Compound & Symmetry & Case & Method & Result & experiment \\
\hline
VWO4 & I41md & - & r²SCAN+DMFT at 600 K with no U on the anions & threshold energy hν for an absorption coefficient of 5 per μm (insulator, DMFT) 1.1 eV; DMFT solar absorptance of a 200 nm film 78 %; optical absorption coefficient α at λ = 633 nm (DMFT) 20.6 per μm; R(633 nm) from DMFT 23 % & - \\
VCu$_{2}$TlTe$_{4}$ & Cc & - & r²SCAN+rVV10 & shear modulus G 9 GPa; modulus of elasticity 24 GPa & - \\
tritin tetraoxide (Sn$_{3}$O$_{4}$) & P2$_{1}$/c & - & r²SCAN+rVV10 & shear modulus G 35 GPa; modulus of elasticity 81 GPa & - \\
LiCoGa2 & Fm-3m & - & r²SCAN+rVV10 & cell volume per atom 12.2 Å³ per atom & - \\
MoV$_{5}$Ge$_{2}$ & P$\bar{4}$m2 & - & r2SCAN meta-GGA & ρ$_{calc}$ 7.59 g/cm³; energy relative to the most stable decomposition products -3 meV atom⁻¹; cohesive energy of the solid 4.96 eV per atom; total density of states (TDOS) at E$_{F}$ 1.12 per eV per atom & - \\
pyrite-type platinum diphosphide & - & temperature: 600, bands: hse06, carriers: electrons, doping: 21 & strained cells' stresses (r²SCAN) & longitudinal modulus C$_{L}$ as entered in AMSET 369 GPa & - \\
ZnMg$_{2}$SbAs & P3m1 & temperature: 300 & Boltzmann equation in r²SCAN & orientation-averaged phonon thermal conductivity at 300 K from r²SCAN Boltzmann transport calculations 1.31 W/mK; lowest principal lattice thermal conductivity at 300 K from the phonon Boltzmann equation with r2SCAN force constants 1.11 W/mK; κ$_{L}$ anisotropy (max/min) at 300 K from the r²SCAN phonon BTE 1.27; r2SCAN Boltzmann-equation mean phonon linewidth relative to frequency at 300 K 5.62 %; fraction of the phonon thermal conductivity carried by interband tunneling at 300 K (r2SCAN BTE) 14.02 % & - \\
ReWTa$_{2}$ & Fm$\bar{3}$m & - & r2SCAN meta-GGA & ρ$_{calc}$ 18.49 g/cm³; energy relative to the most stable decomposition products 17 meV atom⁻¹; cohesive energy of the solid 8.11 eV per atom; total density of states (TDOS) at E$_{F}$ 0.42 per eV per atom & - \\
CaLaO$_{3}$F & Cm & - & r2SCAN meta-GGA & E$_{form}$ -3.15 eV per atom & - \\
Be$_{12}$SiB$_{6}$ & Cm & - & r2SCAN meta-GGA & computed VBM–CBM gap 0.00 eV & - \\
BaRh2Sb2 & I4/mmm & (103) surface & r2SCAN meta-GGA & surface energy 0.61 J/m² & - \\
Fe4Ni & I4/m & - & OFR2 & ρ$_{calc}$ 8.32 g/cm³; total density of states (TDOS) at E$_{F}$ 0.73 per eV per atom & - \\
indium monoarsenide (InAs) & - & - & r²SCAN+rVV10 & ρ$_{calc}$ 5.60 g/cm³; energy relative to the most stable decomposition products -274 meV atom⁻¹; cohesive energy of the solid 3.21 eV per atom & density 5.67 g/cm³, cohesive energy 3.1 eV per atom (298 K) \\
fergusonite lanthanum orthoniobate & - & - & HSE06 hybrid DFT & computed VBM–CBM gap 5.33 eV & band gap 4.35 eV (monoclinic fergusonite, powder, UV-vis diffuse reflectance) \\
Ta2WMo3 & P4mm & - & r2SCAN meta-GGA & cell volume per atom 16.3 Å³ per atom & - \\
TiSrLi$_{2}$S$_{4}$ & I$\bar{4}$2m & - & r2SCAN meta-GGA & ρ$_{calc}$ 2.67 g/cm³; energy relative to the most stable decomposition products 38 meV atom⁻¹; cohesive energy of the solid 4.42 eV per atom & - \\
ordered Ga$_{0.25}$Al$_{0.75}$ & R$\bar{3}$m & spin-orbit: if heavy & anisotropic Eliashberg theory in r²SCAN & r2SCAN superconducting critical temperature from the anisotropic Eliashberg equations with any spin–orbit coupling (SOC) correction applied 2.1 K & - \\
Al$_{4}$FeCr & P1 & - & r2SCAN meta-GGA & total magnetic moment per atom 0.00 μB per atom & - \\
Ga5AuTe8 & P-42m & temperature: 300 & Boltzmann equation in r²SCAN+rVV10 & orientation-averaged phonon thermal conductivity at 300 K from r²SCAN Boltzmann transport calculations 1.40 W/mK; r2SCAN Boltzmann-equation mean phonon linewidth relative to frequency at 300 K 2.15 %; fraction of the phonon thermal conductivity carried by interband tunneling at 300 K (r2SCAN BTE) 8.22 % & - \\
V$_{3}$Ta$_{3}$C & Fd$\bar{3}$m & - & r2SCAN meta-GGA & E$_{form}$ -0.35 eV per atom & - \\
Ba$_{2}$NaGe$_{2}$ & P4/mbm & - & r2SCAN meta-GGA & shear modulus G 15 GPa; modulus of elasticity 37 GPa & - \\
CdSbP & P41 & - & HSE06 hybrid DFT & computed VBM–CBM gap 0.79 eV & - \\
MgSi & P2$_{1}$/m & - & r2SCAN meta-GGA & shear modulus G 36 GPa; modulus of elasticity 92 GPa & - \\
Rb8In27Sb19 & R3m & - & r²SCAN+rVV10 & ρ$_{calc}$ 5.57 g/cm³; energy relative to the most stable decomposition products -8 meV atom⁻¹; cohesive energy of the solid 2.75 eV per atom & - \\